r2SCAN gives Ir2O3 (space group Pn-3m) a mean atomic volume of 10.9 Å^3/atom.
r²SCAN+rVV10 gives the (202̄1) surface of hexagonal Sc₄Zr₅S₉ (space group P6̄m2) a specific surface energy of 1.55 J/m2.
r²SCAN+rVV10 gives tetragonal B₂O₂S (space group I4₁/amd) a density ρ of 1.47 g/cm³, an E_compound − E_competing phases of 130 meV/atom and a cohesive energy of 6.03 eV per atom.
HSE06 predicts that monoclinic MnMoBO₄ (space group P2₁) has a computed band-gap energy of 3.21 eV.
r2SCAN gives Mn13Pd7Zn (space group Imm2) a K0 of 116 GPa.
HSE06 predicts that hexagonal silicon nitride imide (Si₂N₃H) (space group P6₃/m) has a computed minimum direct band gap of 3.67 eV.
r2SCAN gives cubic manganese monosilicide (MnSi) (space group Pm3̄m) (no spin) a mean atomic volume of 10.6 Å^3/atom. Measurements on MnSi (P213) find a volume of 11.82 Å³/atom (diffraction).
r2SCAN gives rhombohedral YMnZr₂N₄ (space group R3m) a shear modulus of 102 GPa and an elastic modulus of 260 GPa.
r2SCAN predicts that monoclinic V(AsO₃)(O₂) (space group Cc) has a high-frequency dielectric constant of 3.70, a lowest optical phonon frequency at Γ of 46 cm-1 and a highest zone-centre vibrational frequency including the LO shift of 984 cm-1.
r2SCAN predicts that orthorhombic Mn₂CoRh (space group Immm) has a net magnetic moment μ of 0.00 μB/atom.
r2SCAN predicts that Co2VGe (space group Fm-3m) has a computed band-gap energy of 0.00 eV.
r²SCAN+rVV10 predicts that rhombohedral Cu₃AlP₂ (space group R3̄m) has a mean atomic volume of 14.5 Å^3/atom.
r²SCAN+U gives monoclinic Ba₃ZrMo₂O₉ (space group C2) a largest atomic magnetic moment of 1.06 Bohr magnetons, a net magnetization of 0.00 T and a ferromagnetic stabilization energy relative to the lowest competing magnetic order of -69 meV per magnetic atom.
r2SCAN gives orthorhombic MnPdPt (space group Pnma) a heat of formation of -0.53 eV per atom.
r2SCAN predicts that monoclinic BaCo₄N₂ (space group C2/m) has a heat of formation of -0.21 eV per atom.
HSEsol gives tetragonal LiBa₂Sr₂AlMo₂O₁₂ (space group I4₁/amd) a density ρ of 6.02 g/cm³ and an E_compound − E_competing phases of 6 meV/atom.
HSE06 with spin-orbit coupling predicts that tetragonal NaBiSn₂Te₄ (space group P4/mmm) has an energy gap Eg from HSE06 with spin-orbit interaction of 0.00 eV.
r²SCAN+rVV10 gives the (111) surface of monoclinic BiSbCl₈ (space group P2₁/c) (remark: may be polar) a specific surface energy of 0.18 J/m2.
r2SCAN gives tetragonal Cr₄TcMn₅H₁₀ (space group P4/mmm) a density ρ of 6.76 g/cm³, an E_compound − E_competing phases of 32 meV/atom, a cohesive energy of 2.99 eV per atom and an electronic DOS g(EF) of 0.31 per eV per atom.
r2SCAN predicts that monoclinic ZnGeF₄ (space group P2₁/c) has a heat of formation of -2.33 eV per atom.
r²SCAN+rVV10 predicts that hexagonal AgZnBSe₃ (space group P6₃/m) has a mean atomic volume of 22.7 Å^3/atom.
HSE06 predicts that Ba4Zn3Fe2Si3O16 (space group P1) has a computed band-gap energy of 3.83 eV.
r2SCAN gives tetragonal BaSiBi₂ (space group P4/mmm) a density ρ of 7.17 g/cm³, an E_compound − E_competing phases of 315 meV/atom, a cohesive energy of 3.10 eV per atom and an electronic DOS g(EF) of 0.72 per eV per atom.
r2SCAN gives the (202̄1) surface of hexagonal Ta₂OsC (space group P6₃/mmc) a specific surface energy of 2.52 J/m2.